According to SCAN, Al4N2AsSb (Pmm2) (remark: doubtful: it includes the strain energy of another functional's geometry) has a formation energy of -0.57 eV/atom.
According to PET-OMat-S (machine-learned potential), SnInCuBa (R3m) has a bulk modulus of 38 GPa.
At the DFT-r2SCAN level, Ga6Co3Ru2Fe (C2/m) (remark: doubtful: two programs disagree under PBEsol) shows a mean density of states in a window of roughly ±0.4 eV centred on EF of 0.647 states/eV per atom.
At the DFT-PBEsol level, Zn2BeS3 (R3m) (remark: without LO-TO splitting) shows an ω_max(Γ) of 585 cm^-1.
At the DFT-PBEsol level, NiAl2Si (P63/mmc) (lattice fixed to that of Mg2NiSi) shows a mean density of states in a window of roughly ±0.2 eV centred on EF of 0.667 states/eV per atom.
At the DFT-r2SCAN level, MnBaSO (P21/m) (remark: doubtful: two programs disagree under PBEsol) shows a highest spin magnetic moment among all atomic sites of 3.878 μB.
At the rVV10 level, W3ZrSe7Te (P3m1) shows a mean atomic volume of 23.0 Å^3/atom.
According to HSE12s, Co2MnSn (Fm-3m) (remark: doubtful) has a lowest ω_opt(Γ) (< 0 if imaginary) of 155.3 cm^-1.
According to PET-OMAD-S (machine-learned potential), ordered AgIn1.5Al1.5 (R32) has a mean atomic volume of 20.0 Å^3/atom.
According to TASK, ZnB2SiO6 (R-3) has a calculated minimum direct band gap of 7.423 eV.
At the PET-OMat-S (machine-learned potential) level, RuFe5 (Cmmm) shows a formation energy of 0.07 eV/atom.
According to vdW-DF3-opt2, Ni2HfSi3 (P-4m2) has a mean density of states in a window of roughly ±0.2 eV centred on EF of 0.367 states/eV per atom.
According to DFT-r2SCAN, Al3Pd2Y (P6/mmm) (-1.5% (10-10) biaxial strain) (remark: without LO-TO splitting) has an ω_max(Γ) of 467 cm^-1.
According to DFT-HSE06, Cd6Te4SSe (Cm) has a frequency of the highest optical mode at Γ in the computed cell of 254.2 cm^-1 and a Cd6S5Se–Cd6Te5Se mixing energy (P31m endmembers as reference) of 7.012 meV per atom.
At the r2SCAN+D3(BJ)+SOC level, Cu2Ag3 (C2/m) (remark: doubtful: it includes the strain energy of another functional's geometry) shows a formation energy of 0.13 eV/atom.
According to rev-vdW-DF2, Pt2MnTa (Fmmm) has a mean density of states in a window of roughly ±0.4 eV centred on EF of 0.636 states/eV per atom, a spin polarization near the Fermi level of -27.47 % and a highest spin magnetic moment among all atomic sites of 2.858 μB.
According to SCAN+rVV10, CoMn (Pm-3m) has a mean atomic volume of 11.4 Å^3/atom.
According to r2SCAN+SOC, GaAu2BaGe (I-4m2) (under biaxial strain of -2.25% in the (110) plane, other dimensions fixed) has a mean density of states in a window of roughly ±0.2 eV centred on EF of 0.416 states/eV per atom, an E(ε) − E(0) of 11.50 meV per atom and an avg. in-plane stress (+ = tension) of -3.845 GPa.
According to r2SCAN+D3(BJ), ordered Al0.5Ga0.5P (Pmn21) has a frequency of the highest optical mode at Γ in the computed cell of 470.1 cm^-1 and an AlP–GaP mixing energy (P42/mnm endmembers as reference) of 4.215 meV per atom.
According to DFT-r2SCAN, RuY2Te (R-3m) has a crystal density of 6.439 g/cc, an avg. NN distance rNN of 2.897 Å, a lattice constant a of 4.084 Å, a c-axis lattice parameter of 21.77 Å and an avg. NN distance at the Ru site (6 neighbors) of 2.810 Å.
According to r2SCAN+SOC, YLa2Al2 (Cmmm) has a mean density of states in a window of roughly ±0.2 eV centred on EF of 1.269 states/eV per atom.
At the DFT-PBEsol level, ZnLi3 (I4/mmm) (lattice fixed to that of Pd3Zn) shows a mean density of states in a window of roughly ±0.2 eV centred on EF of 0.363 states/eV per atom and an average Fermi velocity of 8.562 10⁵ m/s.
At the DFT-PBEsol level, AgRbCl2 (P4/nmm) (remark: without LO-TO splitting) shows an ω_max(Γ) of 239 cm^-1.
At the DFT-r2SCAN level, Y3AsS2 (P-3m1) (lattice fixed to that of Sc3AsS2) shows a mean density of states in a window of roughly ±0.2 eV centred on EF of 0.302 states/eV per atom, a direction-averaged Drude plasma frequency of 5.537 eV, an ωp (basal plane) of 5.759 eV, a bare c-axis plasma frequency ωp,c of 5.064 eV, a ρ0λ averaged over transport directions of 14.21 10⁻¹⁶ Ω m² and an in-plane ρ0 × λ (⊥ c) of 13.01 10⁻¹⁶ Ω m².
At the BEEF-vdW level, AlCa4As (P4/mmm) shows a formation energy of -0.51 eV/atom.
According to DFT-PBEsol, MnCo2Al (Fm-3m) (-0.8% biaxial strain in the (001) plane) (remark: without LO-TO splitting) has an ω_max(Γ) of 364 cm^-1.
According to DFT-r2SCAN, LiScC (F-43m) (+2% uniaxial strain along [111]) has a calculated minimum direct band gap of 1.211 eV.
According to WC, A15 InNb3 (at 6 gigapascals) has a mean density of states in a window of roughly ±0.2 eV centred on EF of 1.539 states/eV per atom.
At the DFT-HSE06 level, GaAgPtPd (I4/mmm) (-1% (001) biaxial strain) shows a calculated band gap of 0.00 eV.
According to rVV10, ScRh3 (Pm-3m) has a formation energy of -0.62 eV/atom. As measured, ScRh3 (Pm-3m) has a formation enthalpy of -206.8 kJ/mol (powder, direct synthesis calorimetry).
According to PET-OMat-S (machine-learned potential), Zr5Mo (C2/m) (+1.2% biaxial strain in the (001) plane) has a mean atomic volume of 22.1 Å^3/atom.
At the DFT-r2SCAN level, PdAu (I41/amd) shows a product of resistivity and electron mean free path along the c direction of 17.17 10⁻¹⁶ Ω m².